First-principles data

formula; symmetry; system; measured; theory; remark; result
monoclinic TlGeI3; #11; -; -; GGA-PBEsol; -; formation energy -0.72 eV/atom
tetragonal ordered Hf0.5Zr0.5N; #123; at a pressure of 3 GPa; -; GGA-PBEsol; -; lowest zone-centre optic mode frequency (negative when imaginary) 179.7 cm-1
RbTlBi2O4; C2; -; -; HSE06@PBE; -; calculated E_g (direct) 3.087 eV
orthorhombic tungsten semicarbide (W2C); #60; +1.6% strain applied along the [001] axis; "W2C (Pbcn): a = 4.719, b = 6.017, c = 5.181 Å (single crystal, single-crystal X-ray diffraction, on the paper's own axes); unstrained W2C (hexagonal): density 17.34 g/cm³ (theoretical density)"; GGA-PBEsol; -; "cell length a 4.676 Å; b 6.034 Å; lattice parameter c 5.266 Å; density ρ 16.97 g/cm³; mean distance to the closest neighbouring atom 2.100 Å; shortest C nearest-neighbour distance 2.100 Å"
orthorhombic Zr2NbVSi4; #47; -; -; PET-OMAD-S (machine-learned potential); without LO-TO splitting; highest-frequency Γ mode without LO–TO splitting 406 cm-1
HfO2; P42/nmc; +1.5% biaxial strain in the (001) plane; unstrained HfO2 (phase not stated): band gap 5.8 eV (approximate); GW (G₀W₀@LDA); -; calculated band gap E_g 6.22 eV
monoclinic RuRh3Co2; #12; biaxially strained by +2.4% in the (001) plane; -; GGA-PBEsol; -; cell volume per atom 13.0 Å³ per atom
trigonal AgPd6AuSn4; #164; -; -; PET-MAD-S 1.6 (machine-learned potential); -; cell volume per atom 17.4 Å³ per atom
orthorhombic Ti2NbVN4; #47; biaxially strained by -1% in the (001) plane; -; PET-OMAD-S (machine-learned potential); -; "strain-induced change in total energy 3.049 meV/atom; average in-plane normal stress (+ tensile, − compressive) -5.188 GPa"
tetragonal WIrO6; #123; +2.4% strain applied along the [001] axis; -; r²SCAN; -; "electronic density of states near the Fermi level (within about 0.2 eV) 0.408 states/eV per atom; strain-induced change in total energy 12.89 meV/atom; uniaxial stress σ (positive in tension) 12.44 GPa"
cubic ordered Mg0.5Cd0.5Co2O4; #216; -; -; GGA-PBEsol; -; calculated band gap E_g 0.46 eV
cubic hafnium metal (Hf); #225; -; Hf (P63/mmc): bulk modulus 108.5 GPa (polycrystal average from elastic constants); LDA; -; B_0 118 GPa
tetragonal perovskite strontium hafnium oxide; -; biaxially strained by -0.8% in the (001) plane; unstrained SrHfO3 (cubic perovskite, Pm-3m): band gap 6.1 eV; GLLB-SC; -; calculated band gap E_g 7.17 eV
rhombohedral NiCu4; #166; -1.2% strain applied along the [0001] axis; -; AM05; -; electronic density of states near the Fermi level (within about 0.2 eV) 0.470 states/eV per atom
monoclinic Li4SbNbO6; #5; -; -; GGA-PBE; -; "density ρ 4.306 g/cm³; mean distance to the closest neighbouring atom 2.064 Å; cell length a 5.473 Å; b 9.659 Å; lattice parameter c 5.206 Å; β angle of the conventional unit cell 108.5 deg"
Rb4GaVF12; P-3m1; -; -; r²SCAN+D3(BJ); doubtful; static relative permittivity 5.6
Mo4S6TeSe; -; sheet, -1.5% biaxial strain in its plane; -; GGA-PBEsol; -; "mean distance to the closest neighbouring atom 2.416 Å; vertical distance between the top and bottom atoms 3.527 Å; shortest S nearest-neighbour distance 2.377 Å; longest S bond length in the first coordination shell 2.394 Å"
cubic caesium magnesium fluoride (CsMgF3); #221; biaxially strained by +0.8% in the (001) plane; -; PET-MAD-S 1.6 (machine-learned potential); -; "strain-induced change in total energy 0.667 meV/atom; average in-plane normal stress (+ tensile, − compressive) 0.899 GPa"
cubic La2PtTiS6; #225; -; -; MACE-MPA-0 (machine-learned potential); without LO-TO splitting; highest-frequency Γ mode without LO–TO splitting 427 cm-1
rhombohedral ordered Na0.5Li0.5BiO3; #155; -; -; GGA-PBE; -; average electron effective mass 0.50 m0
rhombohedral Ru2CoNi2Si10; #160; at a pressure of 12 GPa; -; r²SCAN; -; volume strain ε_V -5.594 %
germanium monoselenide (GeSe); -; two-dimensional (2D) nanosheet, under an in-plane biaxial strain of +1.5%; -; r²SCAN+rVV10; -; m_h* (harmonic average over directions) 0.228 m0
monoclinic ordered ScSbSe1.5Te1.5; #8; -; -; PBE+D3(BJ); -; "density ρ 5.754 g/cm³; mean distance to the closest neighbouring atom 2.778 Å; cell length a 19.54 Å; b 4.047 Å; lattice parameter c 7.006 Å; β angle of the conventional unit cell 96.88 deg"
LiSrAlF6; P312; on the lattice of LiCaAlF6; unstrained LiSrAlF6 (P-31c): optical gap 10.4 eV (optical absorption edge); HSE06@PBE; -; calculated band gap E_g 10.21 eV
orthorhombic HfZr5Au2Ag; #42; biaxially strained by +4.5% in the (001) plane; -; MACE-MPA-0 (machine-learned potential); -; cell volume per atom 21.1 Å³ per atom
trigonal MgCd2S2Se; #156; -; -; LDA; -; cell volume per atom 24.7 Å³ per atom
trigonal ordered Hf1.5Zr1.5Al3C5; #156; at a pressure of 5 GPa; -; GGA-PBEsol; -; calculated band gap E_g 0.00 eV
monoclinic AuP2SbSe6; #5; in the AgP2SbSe6 lattice; -; PBE+D3(BJ); -; m_h* (harmonic average over directions) 0.521 m0
Na3OCl; Pm-3m; -; -; r²SCAN; -; "lowest zone-centre optic mode frequency (negative when imaginary) 78.37 cm-1; orientationally averaged electronic relative permittivity ε_r,∞ 2.654; isotropically averaged refractive index n(λ → ∞) 1.629; double refraction (n_e − n_o) 0.000"
Ti2CN; P4/mmm; -0.8% uniaxial strain along [100]; -; PET-MAD-S 1.6 (machine-learned potential); -; lowest zone-centre optic mode frequency (negative when imaginary) 249.3 cm-1
cubic aluminium nitride (AlN); #216; -; AlN (P63mc): volume 10.43 Å³/atom (diffraction); PBE+D3(BJ); -; cell volume per atom 10.5 Å³ per atom
trigonal AgInPCl; #156; -; -; GGA-PBE; without LO-TO splitting; highest-frequency Γ mode without LO–TO splitting 318 cm-1